First-principles data

With MS2, we obtain for monoclinic SnPtSe$_{4}$ [C2/m, No. 12] a theoretical E$_{g}$ (direct) of 1.125 eV. Calculations on the (1 0 1) surface plane of tetragonal MgIn$_{2}$Po$_{4}$ [I-42m, No. 121] (t$_{film}$ = 17.1 Å) with HISS yield a theoretical E$_{g}$ (direct) of 1.095 eV. With HSEsol, we obtain for the (100) surface of Cs2GeI4 [I4/mmm] (8.7 Å film) a theoretical E$_{g}$ (direct) of 1.496 eV. With DFT-PBEsol, we obtain for trigonal RbPtO$_{6}$I [P312, No. 149] a theoretical E$_{g}$ (direct) of 2.091 eV. Calculations on the (0 1 0) surface plane of monoclinic SrCuBiSe$_{3}$ [P2$_{1}$/m, No. 11] (t$_{film}$ = 8.2 Å) with DFT-HSE06 yield a theoretical E$_{g}$ (direct) of 1.920 eV. Calculations on Sr2CdTeO6 [C2/m] with r²SCAN+D4 yield a theoretical E$_{g}$ (direct) of 2.593 eV. Experiment gives Sr2CdTeO6 (P21/c) a band gap of 3.8 eV (powder, diffuse reflectance). With DFT-PBEsol, we obtain for the (0 1 0) surface plane of monoclinic Ca$_{5}$As$_{4}$P$_{4}$ [C2/m, No. 12] (t$_{film}$ = 18.1 Å) a theoretical E$_{g}$ (direct) of 1.033 eV. Calculations on orthorhombic BiInSe$_{3}$ [Pnma, No. 62] with HSE03+SOC yield a theoretical E$_{g}$ (direct) of 1.507 eV. Calculations on the (1 0 0) surface plane of orthorhombic lead tetroxide (Pb$_{3}$O$_{4}$) [Pbam, No. 55] (t$_{film}$ = 10.2 Å) with DFT-HSE06 yield a theoretical E$_{g}$ (direct) of 2.657 eV. Calculations on the (1 1 0) surface plane of cubic NaBa$_{2}$O$_{6}$I [Fm-3m, No. 225] (t$_{film}$ = 8.8 Å) with DFT-HSE06 yield a theoretical E$_{g}$ (direct) of 3.915 eV. With DFT-HSE06, we obtain for the (11-20) surface plane of hexagonal YH$_{2}$Cl [P6/mmm, No. 191] (t$_{film}$ = 3.8 Å) a theoretical E$_{g}$ (direct) of 4.040 eV. Calculations on a (001)-oriented film of ordered Sc$_{0.5}$Al$_{0.5}$N (approximately 8 Å thick, {100} in cubic notation, with gallium replacing the outermost scandium) with optB86b-vdW yield a theoretical E$_{g}$ (direct) of 1.590 eV. Calculations on the (11-20) surface of InGaNAs [R3m] (7.4 Å film) with DFT-PBEsol yield a theoretical E$_{g}$ (direct) of 0.360 eV. Calculations on the (11-20) surface plane of rhombohedral ZnAl$_{4}$As$_{4}$Se [R3m, No. 160] (t$_{film}$ = 8.0 Å) with sX-LDA yield a theoretical E$_{g}$ (direct) of 1.808 eV. Calculations on the (11-20) surface of ZnInAsTe [R3m] (10.7 Å film) with DFT-HSE06 yield a theoretical E$_{g}$ (direct) of 1.492 eV. With DFT-HSE06, we obtain for the (010) surface of Sr3As2 [Immm] (8.9 Å film) a theoretical E$_{g}$ (direct) of 0.707 eV. Calculations on monoclinic RhPoBr [C2/m, No. 12] with HSE12 yield a theoretical E$_{g}$ (direct) of 1.735 eV. With DFT-HSE06, we obtain for orthorhombic ordered InP$_{0.2}$As$_{0.8}$ [Imm2, No. 44] a theoretical E$_{g}$ (direct) of 0.578 eV. With HSE03, we obtain for tetragonal Ag$_{2}$CuPS$_{4}$ [I-4, No. 82] a theoretical E$_{g}$ (direct) of 2.321 eV. Calculations on chalcopyrite GaAs$_{0.5}$Sb$_{0.5}$ with DFT-HSE06 yield a theoretical E$_{g}$ (direct) of 0.953 eV. In the lab, GaAs0.5Sb0.5 (alloy, F-43m) shows a band gap of 0.81 eV. With DFT-PBEsol, we obtain for the (0 0 1) surface plane of monoclinic Na$_{2}$ThAg$_{2}$Se$_{4}$ [C2/m, No. 12] (t$_{film}$ = 6.9 Å) a theoretical E$_{g}$ (direct) of 1.310 eV. With HISS, we obtain for a (11-20)-oriented film of CdInPSe (thickness: approx. 8 Å, indexing: ordered cell) a theoretical E$_{g}$ (direct) of 2.469 eV. With DFT-HSE06, we obtain for orthorhombic MgHg$_{2}$Te$_{3}$ [Cmc2$_{1}$, No. 36] a theoretical E$_{g}$ (direct) of 1.067 eV and a hole eff. mass (directional harmonic avg.) of 0.229 m_e. With HSE03, we obtain for the (1 0 0) surface plane of tetragonal FrLiHgSe$_{2}$ [I-4m2, No. 119] (t$_{film}$ = 8.8 Å) a theoretical E$_{g}$ (direct) of 2.057 eV.